crystal	symmetry	case	experimental value	theory	theoretical band gap [eV]
ZrSn₄S₁₀	No. 12	sheet, layer count 2	-	HISS	2.18
SrCaMgP₂	-	(110) film, thickness ≈ 8 Å, indices referred to the ordered cell, Ba substituted for the outermost Ca	-	HISS	1.36
LuZnSn₂	-	(100) film, roughly 8 Å in thickness, outermost Lu sites occupied by Y	-	LDA	0.00
ordered AtBr₂.₅Cl₀.₅	No. 8	-	-	RS-DDH	1.48
TlGeI3	Pnma	(010) surface, 8.6 Å film	-	HSE06	3.06
divanadium nitride (V₂N)	No. 136	-	-	vdW-DF-cx	0.00
ThIrSi₃(100) slab	No. 107	6.4 Å thin film	bulk ThIrSi3 (tI10, I4mm): band gap = 0 eV (a metal, no gap)	r2SCAN+D3(BJ)-ATM+SOC	0.00
PtSn₄(100) slab	No. 125	9.7 Å thin film	bulk PtSn4 (orthorhombic PtSn4 type, Ccce): band gap = 0 eV (metallic, no gap)	LDA	0.00
V₄Al₅(001) slab	No. 139	3.5 Å thin film	-	HSE06	0.00
Cu₆Al(112̄0) slab	No. 166	5.2 Å thin film	-	HISS	0.00
Nb8Au	I4/mmm	(110) surface, 13.7 Å film	-	r2SCAN+SOC	0.00
PtNi₄CuAl₄	No. 38	-	-	HSE06	0.00